HSE06 run on Mg3(BO3)F3 (P63/m) finished: calculated bandgap = 7.65 eV
HSE06 run on Pd2P2O7 (C2/c) finished: calculated bandgap = 2.87 eV
HSE06 run on Cu₂AgSnP₇ (P2₁/m, #11) finished: calculated bandgap = 1.20 eV
HSE06 run on LiMg₁₁HgAu₅Al₆O₂₄ (P2/m, #10) finished: calculated bandgap = 1.90 eV
GW (G₀W₀@r2SCAN) run on RbNa₂CoV₂O₈ (P-3m1, #164), start: r²SCAN finished: calculated bandgap = 2.97 eV
r²SCAN run on ilmenite-type MgSnO₃ (R-3, #148) finished: calculated bandgap = 3.53 eV [expt.: MgSnO3 (phase not stated): optical gap = 3.38 eV (film, direct allowed, spray-deposited from 1:1 Mg:Sn solution, annealed at 500 C, Tauc plot)]
GW (G₀W₀@r2SCAN) run on RbInBr2 (Pnma), start: r²SCAN finished: calculated bandgap = 1.96 eV
HSE06 run on CdSnAsP (I2₁2₁2₁, #24) finished: calculated bandgap = 0.75 eV
r2SCAN+rVV10 run on Ba3Bi2O (Cmcm) finished: calculated bandgap = 0.00 eV
r²SCAN run on BeGeAs2 (I-42d) finished: calculated bandgap = 0.92 eV
DD-RSH-CAM with spin-orbit coupling run on HfOBr₂ (Immm, #71) finished: calculated bandgap = 4.75 eV
r²SCAN run on Cs₃BaBiZrTe₃ (P2₁/c, #14) finished: calculated bandgap = 1.55 eV
HSE06 run on LiNbO₃ (P31c, #159) finished: calculated bandgap = 4.64 eV [expt.: LiNbO3 (ferroelectric, congruent, R3c): optical gap = 3.94 eV (UV-VIS absorption)]
HSE06 run on KNaLiAs (P-3m1, #164) finished: calculated bandgap = 0.97 eV
r2SCAN+U run on NiO(OH) (Pnma) finished: calculated bandgap = 0.00 eV [expt.: NiO(OH) (phase not stated): optical gap = 1.75 eV (approximate, n-type, charged electrode material, optical absorption)]
HSE06 run on Si15As11 (P2/m) finished: calculated bandgap = 1.07 eV